CsScCdBr6 (space group P312, #149)
functional: DFT-HSE06
lattice parameter a: 7.106 Å
c-axis lattice parameter: 8.167 Å

MnRh2Al (space group Fm-3m)
functional: optB86b-vdW
net magnetization: 1.0 μB/atom

SnSi3C2Ge2 (space group P3m1, #156), V(Ge) (q = 0) center (site 2 of 2), 32-atom cell
functional: WC
near-Fermi-level density of states (DOS, window half-width ≈ 0.4 eV): 0.169 states/eV per atom

InGa2AlSe4 (space group P3m1, #156), V(Ga) (q = 0) center (site 4 of 4), 48-atom cell, from the pure elements
functional: HSE06+D3(BJ)
remark: doubtful: it includes the strain energy of another functional's geometry
formation energy: 3.0 eV

AgCu2AsSe4 (space group Fmm2, #42)
functional: rVV10
mean atomic volume: 24 Å³ per atom

YMnFeGe2 (100) (space group I-4m2, #119), 5.8 Å film
functional: DFT-r2SCAN
near-Fermi-level density of states (DOS, window half-width ≈ 0.2 eV): 0.458 states/eV per atom
spin polarization near the Fermi level: 17.26 %
maximum local spin moment: 3.750 Bohr magnetons

Ag2AlBO4 (100) (space group I-4, #82), 9.6 Å film
functional: DFT-HSE06
ionization energy: 5.9 eV

monoclinic Ba2BiSbO6
functional: MACE-MPA-0 (machine-learned potential)
mean atomic volume: 16 Å³ per atom
experiment: volume = 15.54 Å³/atom (diffraction)

Ba4SnGeBi4 (space group Cm, #8)
functional: CAM-B3LYP
remark: doubtful: it includes the strain energy of another functional's geometry
enthalpy of mixing ΔH_mix from the C2/m end members Ba2GeBi2 and Ba2SnBi2: 3.545 meV per atom

ZrW2O8, sheet
functional: HSE12s
CBM depth below vacuum: 4.9 eV

TaAlB (100) (space group Cmcm, #63), 9.9 Å film
functional: r²SCAN+SOC
remark: doubtful: it includes the strain energy of another functional's geometry
specific surface energy: 3.0 J/m^2

Ba2Au5Ga (100) (space group I4mm, #107), 9.8 Å film
functional: DFT-HSE06
near-Fermi-level density of states (DOS, window half-width ≈ 0.2 eV): 0.294 states/eV per atom

fluorite-type nickel disilicide
functional: DFT-r2SCAN
near-Fermi-level density of states (DOS, window half-width ≈ 0.4 eV): 0.278 states/eV per atom

Ba2LaRuO6 (space group P-1, #2), La(Ba) (q = 0) center, 30-atom cell, from the pure elements
functional: DFT-r2SCAN
remark: not the ground state
formation energy: -1.2 eV

Sc4Au3Ge (space group R-3m), (10-10) surface, 5.5 Å film
functional: DFT (LDA)
remark: doubtful: it includes the strain energy of another functional's geometry
specific surface energy: 1.6 J/m^2

WPt8 (space group I4/mmm, #139)
functional: DFT-PBEsol
near-Fermi-level density of states (DOS, window half-width ≈ 0.4 eV): 0.831 states/eV per atom

MnHfF6 (space group Fm-3m), Ta substituting for Hf, 1 in 4
functional: DFT (LDA)
remark: doubtful
total spin moment per cell: 19 Bohr magnetons
maximum local spin moment: 4.449 Bohr magnetons

Ru5Rh (space group P-6m2, #187), V(Ru) (q = 0) center (site 1 of 3), 54-atom cell, Rh-rich
functional: DFT-HSE06
remark: doubtful: it includes the strain energy of another functional's geometry
formation energy: 3.2 eV

Lu4Te3O4 (space group C2/m, #12)
functional: DFT-r2SCAN
real refractive index (193 nm): 2.112
extinction coefficient κ (λ = 193 nm): 1.582

WRhCo2 (space group Amm2), neutral Rh-on-W antisite (site 1 of 2), 32-atom cell
functional: DFT-HSE06
near-Fermi-level density of states (DOS, window half-width ≈ 0.4 eV): 0.410 states/eV per atom
spin polarization near the Fermi level: 8.01 %
total spin moment per cell: 24.12 Bohr magnetons
maximum local spin moment: 1.931 Bohr magnetons

rock-salt NaCl (001) (space group Fm-3m, #225), 11.2 Å film
functional: DFT-PBEsol
CBM depth below vacuum: 1.7 eV
experiment: NaCl (Fm-3m): electron affinity = 0.5 eV (single crystal, from Ag vacuum threshold minus Ag contact barrier, internal photoemission threshold)

Ca4Pd2N (100) (space group I4/mmm, #139), 9.3 Å film
functional: HSE03
electron work function: 2.7 eV

LaIrIn4 (001) (space group Pmma, #51), 22.3 Å film
functional: SOGGA
theoretical bandgap energy: 0.0 eV

FeCo5Pd (space group R3m, #160)
functional: DFT-PBEsol
lattice parameter a: 2.528 Å
c-axis lattice parameter: 42.74 Å
density ρ: 9.625 g/cc
average nearest-neighbor distance ⟨dNN⟩: 2.451 Å
minimum distance between any two atoms: 2.419 Å